First-principles data

* CaRhPdP2 in I-4m2, no. 119: DFT (r2SCAN) compression modulus 136 GPa
* Ti4Mn in I4/m, no. 87: DFT (r2SCAN) compression modulus 131 GPa
* CrPdAl2 in P4/mmm, no. 123: DFT (r2SCAN) compression modulus 131 GPa
* Y2MgAl2 in P4/mbm, no. 127: DFT (r2SCAN) compression modulus 61 GPa
* SrLuCuS3 in Cmcm, no. 63: DFT (r2SCAN) compression modulus 63 GPa
* Pt8Al in I4/mmm, no. 139: DFT (r2SCAN) compression modulus 262 GPa
* Ag2SiS3 in Cc, no. 9: DFT (r2SCAN) compression modulus 58 GPa
* CaVF6 in P-1, no. 2: r2SCAN+U compression modulus 8 GPa
* SrAu2F8 in I422: DFT (r2SCAN) compression modulus 32 GPa
* C10H22Br2N2 in C2/c, no. 15: r2SCAN+rVV10 compression modulus 13 GPa
* Mg2ZrSn in P4/mmm, no. 123: DFT (r2SCAN) compression modulus 74 GPa
* TiRhZn in Cmcm, no. 63: DFT (r2SCAN) compression modulus 168 GPa
* TiNiCuAl in F-43m, no. 216: DFT (r2SCAN) compression modulus 166 GPa
* AgGaO2 in I-42d: DFT (r2SCAN) compression modulus 114 GPa; vs measured: AgGaO2 (delafossite, R-3m): bulk modulus 172 GPa (powder, high-pressure X-ray diffraction)
* ZnBe2S3 in Fdd2: DFT (r2SCAN) compression modulus 90 GPa
* HfZrN2 in P4/mmm, no. 123: DFT (r2SCAN) compression modulus 273 GPa
* Y2HfN3 in Immm, no. 71: DFT (r2SCAN) compression modulus 203 GPa
* Ir4PdIn5 in P4/mmm, no. 123: DFT (r2SCAN) compression modulus 182 GPa
* In2TeSe in P4mm, no. 99: r2SCAN+rVV10 compression modulus 42 GPa
* LaZn2GeN in Cmcm: DFT (r2SCAN) compression modulus 102 GPa
* Mg3Al8 in C2/m, no. 12: DFT (r2SCAN) compression modulus 72 GPa
* Hf5P6 in C2/m: DFT (r2SCAN) compression modulus 114 GPa
* V6RuIr5 in Cmmm, no. 65: DFT (r2SCAN) compression modulus 270 GPa
* C13H9AgN4O3 in Cc: r2SCAN+rVV10 compression modulus 18 GPa